Computed values

compound  symmetry  case  functional  remark  result  expt.
hexagonal TbH₃O₃  -  -  HSE06  -  net spin moment 0.9 Bohr magnetons per atom  saturation moment per atom = 1.286 μB (single crystal, along c, saturation magnetization in fields up to 14 kG)
intermetallic Ru₇Rh₅  P3m1, No. 156  -  HSE06  doubtful: the cells may be in different spin or electronic states, so their differences needn't come from the stated change  density of states within about 0.4 eV of the Fermi energy 0.812 states/eV per atom  -
Na₃Sr₃AsPSb  P6̄, No. 174  -  MACE-MPA-0+D3(BJ) (machine-learned potential)  -  Hill shear modulus 26.20 GPa; E_Hill 64.47 GPa; largest normal-mode wavenumber at the simulation cell's Brillouin-zone center 215.6 cm-1; formation energy referenced to the P6̄2m phases of Na₃Sr₃P₂Sb and Na₃Sr₃As₂Sb 1.091 meV per atom; Hill-averaged Poisson ratio 0.231; polycrystalline longitudinal sound velocity 4.411 km s⁻¹  -
intermetallic BaCuZn₂  R3̄m, No. 166  (112̄0) slab, 8.5 Å slab  r²SCAN  -  density of states within about 0.2 eV of the Fermi energy 0.647 states/eV per atom  -
zirconium rhodium arsenide ZrRhAs  F4̄3m, No. 216  (110) slab, 4.3 Å slab  LDA  -  calculated smallest valence-to-conduction band gap at the same k-point 0.460 eV  -
indium aluminum arsenide In₂Al₅As₇  R3m, No. 160  Pb replacing In (Pb_In) (site 1 of 2), on 1 of 6 sublattice sites  mBEEF  doubtful: it includes the strain energy of another functional's geometry  substitutional energy 1.6 eV  -
δ-Sb₂Te  -  -  LDA  -  density of states within about 0.4 eV of the Fermi energy 0.165 states/eV per atom  -
Co3CuAl4  P2/m  Pt substituting for Cu, 1 in 4  HSE06  -  density of states within about 0.4 eV of the Fermi energy 0.277 states/eV per atom  -
YScCr2O8  I-4m2  -  PBEsol  -  c13 101.2 GPa; c33 310.3 GPa; c44 48.41 GPa; maximum spin magnetic moment on a single atom 0.779 μ_B; Hill-averaged Poisson ratio 0.346; polycrystalline longitudinal sound velocity 7.122 km s⁻¹  -
molybdenum tin oxide MoSn₂O₆  P4₂/mnm, No. 136  -  LDA  doubtful: it includes the strain energy of another functional's geometry  E_form -1.9 eV atom⁻¹  -
BaAgF6  C2/m  (010) surface, 3.8 Å film  r²SCAN+D3(BJ)  -  density of states within about 0.2 eV of the Fermi energy 0.397 states/eV per atom  -
intermetallic Co₂PtNi₈  C2/m, No. 12  -  HSEsol  -  calculated VBM–CBM gap 0.0 eV  -